crystal & space group & case & functional & remark & ionization energy [eV] & observed \\
\hline
ScGeBiTe₄ & R3m, #160 & freestanding sheet, layer number N = 1 & r²SCAN+rVV10 & doubtful & 6.01 & - \\
CdTe(110) surface & - & 11.4 Å slab & revPBE & - & 5.13 & ionisation energy 5.8 eV ((110) face) \\
Sb₂SeTe₂ & - & freestanding sheet & rSCAN & doubtful & 5.62 & - \\
2H-MoTe₂ & - & freestanding sheet, 4 layers thick & rev-vdW-DF2 & - & 5.01 & MoTe2 (P63/mmc): ionisation energy 4.9 eV ((0001) face, photoemission) \\
AlBN₂(11-20) surface & P3m1, #156 & 7.1 Å slab & PW91 & - & 5.01 & - \\
ZrSeTe & - & freestanding sheet & DFT-HSE06 & - & 5.04 & - \\
SnSb₂Te₄ & R-3m, #166 & freestanding sheet, 2 layers thick & DFT-PBE & - & 4.68 & - \\
AgHf2N3 & R-3m & (11-20) surface, 4.9 Å film & DFT-PBEsol & - & 4.04 & - \\
W₃Se₅S & - & freestanding sheet & DFT-PBEsol & doubtful & 5.12 & - \\
NaNCO(11-20) surface & R3m, #160 & 5.2 Å slab & r²SCAN+rVV10 & - & 6.22 & - \\
ZnGeO₃ ilmenite(11-20) surface & - & 10.0 Å slab & HSE06@PBE & doubtful: the cells may differ in a second way, such as a distortion that only some of them made, so their differences needn't come from the stated change & 8.69 & - \\
Ga₂TeSe & R3m, #160 & freestanding sheet, layer number N = 1 & r²SCAN+D4 & doubtful & 5.34 & - \\
1T-SnSe2 & P-3m1 & sheet, 2 layers & DFT (LDA) & - & 6.07 & - \\
AgAlO2 & Pna21 & (010) surface, 6.9 Å film & DFT-r2SCAN & - & 6.00 & - \\
Bi2Sb2Se2STe3 & - & sheet & DFT-PBE & doubtful & 5.32 & - \\
2H-SiC(10-10) surface & - & slab thickness 5.3 Å, H-passivated & DFT-PBEsol & - & 5.04 & - \\